Within r2SCAN, AgBi2Na3O6 in C2, no. 5 is found to have a V/N of 13.8 Å^3/atom.

Within PBE, 2H-CoHO2 is found to have a K_0 of 211 GPa.

Within PBE, CFGd3Se2 in P6_3/mmc, no. 194 is found to have a site magnetic moment (max.) of 6.89 μ_B, a μ_0M_s of 0.57 T and a FM stabilisation energy against the most favourable competing order of -3 meV per magnetic atom.

Within r2SCAN, AlLiO6Si2 in P1, no. 1 is found to have a theoretical density of 2.07 g/cc, an energy above the convex hull of competing phases of 38 meV/atom and a cohesive energy of 6.15 eV/atom. Measurements on AlLiO6Si2 (spodumene, C2/c) find a density of 3.18 g/cm³ (natural gem).

Within PBE, CsPrTe2 in R-3m is found to have a theoretical density of 4.28 g/cc.

H6K4Mg in R-3c, no. 167 was studied in DD-RSH-CAM, where its theoretical E_g equals 5.48 eV.

Within PBE0, K2NaInF6 in Fm-3m is found to have a net spin moment of 0.00 Bohr magnetons per atom.

FeSe2Tl2 in C2/m, no. 12 was studied in r2SCAN, where its site magnetic moment (max.) equals 3.31 μ_B, its μ_0M_s equals 0.00 T and its FM stabilisation energy against the most favourable competing order equals -17 meV per magnetic atom.

Within PBEsol, fully quasi-harmonic, SrMoO4 in P-4 is found to have an average linear CTE at 300 K from full quasi-harmonic PBEsol calculations of 15.5 ppm/°C. As measured, SrMoO4 (I41/a) has a linear thermal expansion coefficient of 11.5 10⁻⁶/K (powder, 298 to 1273 K, high-temperature X-ray diffraction).

Within r2SCAN+rVV10, F7Re in P-1, no. 2 is found to have a theoretical minimum direct energy gap of 2.96 eV.

Within PBEsol, at 300 K with vibrations, 12R-AlCs2F6Na is found to have a mean atomic volume at T = 300 K from the PBEsol functional with lattice vibrations of 16.81 Å^3/atom. As measured, it has a volume of 16.42 Å³/atom (diffraction).

BiLaOSe2 in R-3m, no. 166 was studied in HSE06+D3, where its theoretical minimum direct energy gap equals 1.50 eV, its theoretical density equals 7.33 g/cc and its energy above the convex hull of competing phases equals 14 meV/atom.

N2NaO6Rb in P-6m2, no. 187 was studied in HSE06, where its theoretical minimum direct energy gap equals 4.47 eV.

Within r2SCAN+rVV10, RbFeF3 in C2/m is found to have a ΔH_f of -2.69 eV/atom.

LiMoS2 in P-1 was studied in r2SCAN+rVV10, where its theoretical density equals 4.55 g/cc, its energy above the convex hull of competing phases equals 3 meV/atom and its cohesive energy equals 4.60 eV/atom.

LaMoO4Br in P-1 (start: HSE06) was studied in G0W0 from HSE06, where its lowest direct HSE06+G0W0 bandgap equals 5.31 eV and its minimum direct gap minus fundamental gap (G0W0 on HSE06) equals 0.46 eV.

Ca2TiVO6 in P21/c was studied in r2SCAN+U (remark: the magnetic order is undecided), where its net spin moment equals 0.00 Bohr magnetons per atom.

YNiSi2 in Cmcm was studied in PBE, where its theoretical density equals 5.17 g/cc, its energy above the convex hull of competing phases equals -24 meV/atom, its cohesive energy equals 5.36 eV/atom and its electronic DOS g(E_F) equals 0.38 per eV per atom.

Within r2SCAN, VMnB2 in Cc is found to have a site magnetic moment (max.) of 2.23 μ_B, a μ_0M_s of 0.65 T, a modulus of the electron spin polarization P(E_F) of 33 % and a FM stabilisation energy against the most favourable competing order of 35.6 meV per magnetic atom.

ISe2Tl5 in I4/mcm, no. 140 was studied in DD-r2SCANH with spin-orbit coupling, where its theoretical E_g equals 1.08 eV.

La2IrSi in Amm2 was studied in r2SCAN, where its V/N equals 25.3 Å^3/atom.

Within r2SCAN+rVV10, GeMn2Rh3 in I4/mmm, no. 139 is found to have a site magnetic moment (max.) of 3.93 μ_B, a μ_0M_s of 1.30 T, a modulus of the electron spin polarization P(E_F) of 52 % and a FM stabilisation energy against the most favourable competing order of 26 meV per magnetic atom.

Within r2SCAN+U, CrF2O4Re in P1, no. 1 is found to have a site magnetic moment (max.) of 2.32 μ_B, a μ_0M_s of 0.00 T and a FM stabilisation energy against the most favourable competing order of -13.4 meV per magnetic atom.

Within HSE06, CsNaSi2 in C2/c is found to have a theoretical minimum direct energy gap of 1.86 eV.

AsCl2Lu3Te2 in Cmmm, no. 65 was studied in r2SCAN, where its ΔH_f equals -1.88 eV/atom.

Within r2SCAN+rVV10, AuBiHgS3 in Cc, no. 9 is found to have a net spin moment of 0.00 Bohr magnetons per atom.

Fe2KN2 in I4/mmm, no. 139 was studied in r2SCAN, where its V/N equals 13.7 Å^3/atom.

BaO in Cmcm, no. 63 was studied in PBE, where its ΔH_f equals -2.42 eV/atom. When BaO (cubic, Fm-3m) is measured, the formation enthalpy is -558.1 kJ/mol (293 K).

Within r2SCAN+U, Ca2Mn3O8 in C2/m, no. 12 is found to have a swelling on filling with Li of 5.0 %, a mean voltage on filling with Li of 2.45 V, a mean binding energy of Li in the voids of 2.45 eV per atom, an energy above rivals once filled with Li of 11 meV per atom and a mean voltage of filling it with Li of 2.45 V.

Cl2NO in P2_1, no. 4 was studied in r2SCAN+D4, where its theoretical E_g equals 1.85 eV.

Within r2SCAN, GdPbPd in P-62m, no. 189 is found to have a net spin moment of 0.00 Bohr magnetons per atom.

3R-Cl2Zr was studied in HSE06, where its theoretical E_g equals 1.39 eV.